Calculated properties

Compound  Symmetry  Case  Functional  Remark  Result  measured
Hf3Ru2CoAs3  Amm2  -  GGA-PBEsol  -  density of states within about 0.2 eV of the Fermi energy 0.527 states/eV per atom  -
TaNbP2  Imm2  -  PET-OMat-S+D3(BJ) (machine-learned potential)  -  volume per atom 15.5 A^3/atom  -
Ga4AlN5  I-4m2  -  GGA-PBE  -  calculated minimum direct energy gap 1.930 eV  Al0.2Ga0.8N (alloy, wurtzite, P63mc): band gap = 3.88 eV (film, 295 K, optical transmission)
Sn2GeSi  P-4m2  ε = +1% along [110], all other strain components zero  GFN1-xTB (tight binding)  -  energy relative to the unstrained structure 0.758 meV atom⁻¹; uniaxial stress (tension positive) 0.861 GPa  -
gamma-stannous fluoride  P4_12_12  uniaxial strain ∥ [001]: +4.5%  GGA-PBEsol  -  effective mass of electrons 0.65 m_e  -
TaVO5  Pm  at a pressure of 6 GPa  optB88-vdW  -  calculated Eg 0.81 eV  -
epsilon-tantalum nitride  P-62m  under biaxial strain of -0.75% in the (10-10) plane  PET-OMat-S (machine-learned potential)  -  energy relative to the unstrained structure 2.478 meV atom⁻¹; avg. in-plane stress (+ = tension) -4.635 GPa  -
Zn3O4  Fd-3m  -  GGA-PBEsol  -  a 8.407 Å; mean first-shell distance at the Zn site 2.011 Å  -
beta-indium monoselenide  -  under biaxial strain of -4.5% in the (0001) plane  DFT-LDA  without LO-TO splitting  top zone-centre optical mode 247 cm⁻¹  unstrained InSe (P63/mmc): highest zone-centre phonon = 226.7 cm⁻¹ (single crystal, Raman)
zinc orthotellurate  R3  under biaxial strain of -2.4% in the (0001) plane  GGA-PBEsol  -  volume per atom 10.5 A^3/atom  unstrained Zn3TeO6 (C2/c): volume = 11.32 Å³/atom (293 K, diffraction)
SrPbSn2O6  Amm2  uniaxial strain ∥ [010]: +3%  GGA-PBE  -  volume per atom 14.2 A^3/atom  -
K2BaSi4  Ima2  -  r2SCAN+D4  -  calculated minimum direct energy gap 1.524 eV  -
RbAgMnF6  Imma  -  PBE+U  -  a 7.485 Å; cell length b 7.784 Å; c-axis length 10.32 Å  -
antifluorite magnesium germanide  -  -  GGA-PBEsol  -  volume per atom 21.8 A^3/atom  -
ScNaF4  R-3m  +1.6% uniaxial strain along [0001]  GGA-PBE  -  a 3.764 Å; c-axis length 18.77 Å; mass per unit volume 3.114 g/cm^3; nearest-neighbor distance averaged over all atoms 2.155 Å; shortest bond length from F to its first coordination sphere 2.014 Å; d_max from F to its first coordination shell 2.663 Å  -
KNiO2  I-42d  -  GGA-PBE  -  E_f -1.05 eV/atom  -
Fe3PtPd4Ni4  Pmm2  [100]–[010] shear strain: +0.75%  EAM (force field)  -  energy relative to the unstrained structure 0.165 meV atom⁻¹; shearing stress 0.551 GPa  -
CdHgSTe  P3m1  -  PET-OMat-S (machine-learned potential)  -  volume per atom 31.6 A^3/atom  -
Sr3V2TlO8  Aem2  -  r²SCAN  -  largest atomic spin magnetic moment 0.780 Bohr magnetons  -
RbMnTe2  I-4m2  under biaxial strain of +1% in the (100) plane  GGA-PBE  -  c-axis length 14.95 Å; mass per unit volume 4.600 g/cm^3; nearest-neighbor distance averaged over all atoms 2.935 Å; shortest bond length from Te to its first coordination sphere 2.640 Å; d_max from Te to its first coordination shell 2.645 Å; strain perpendicular to the (100) plane -0.808 %  unstrained RbMnTe2 (I-4m2): a = 4.539, c = 15.055 Å (single crystal, single-crystal X-ray diffraction)
Mg2Mn4S5Se  P3m1  -  GGA-PBE  -  mass per unit volume 3.032 g/cm^3; nearest-neighbor distance averaged over all atoms 2.455 Å; a 4.059 Å; c-axis length 19.49 Å; mean bond length between the Mn site and its 4 nearest neighbours 2.458 Å  -
GaAl2PAs2  P3m1  at a pressure of 6 GPa  GGA-PBEsol  -  ΔV/V0 -6.577 %  -
In5GaSe5S  P3m1  -  r2SCAN+D3(BJ)  doubtful: it includes the strain energy of another functional's geometry  E_f -0.67 eV/atom  -
HgSnS2  R3m  -  rev-vdW-DF2  -  mass per unit volume 5.690 g/cm^3; nearest-neighbor distance averaged over all atoms 2.574 Å; a 4.081 Å; c-axis length 23.27 Å; mean bond length between the Hg site and its 3 nearest neighbours 2.488 Å  -
Sr3ZrTi2O9  P-3m1  -  HSE  -  calculated minimum direct energy gap 3.979 eV  -
CdZn3Te4  Cm  at 12 GPa  GLLB-SC  -  hole effective mass (harmonic mean over directions) 0.236 m_e  -
AuTe2I  Pmma  uniaxial strain ∥ [010]: -2.4%  PBE+D3  doubtful  density of states within about 0.2 eV of the Fermi energy 0.188 states/eV per atom  -
YIn2Ga9N12  P1  -3% biaxial strain in the (010) plane  MACE-MPA-0 (machine-learned potential)  -  volume per atom 12.3 A^3/atom  -
wurtzite boron nitride  -  uniaxial strain ∥ [1-100]: -1.2%  GGA-PBE  -  hole effective mass (harmonic mean over directions) 0.689 m_e; energy relative to the unstrained structure 2.584 meV atom⁻¹; uniaxial stress (tension positive) -11.19 GPa  -
HfZrO4  P-4m2  -3% uniaxial strain along [001], other dimensions held  HSE06@PBE  -  calculated minimum direct energy gap 6.113 eV  -
zinc-blende ZnSe  F-43m  -  GGA-PBEsol  -  mass per unit volume 5.356 g/cm^3; nearest-neighbor distance averaged over all atoms 2.440 Å; a 5.636 Å; mean bond length between the Se site and its 4 nearest neighbours 2.440 Å  density = 5.27 g/cm³ (300 K), a = 5.668 Å (cubic, 300 K)
BaSrTi2O6  P4mm  -1.2% uniaxial strain along [100]  PET-OMAD-S (machine-learned potential)  -  volume per atom 12.2 A^3/atom  -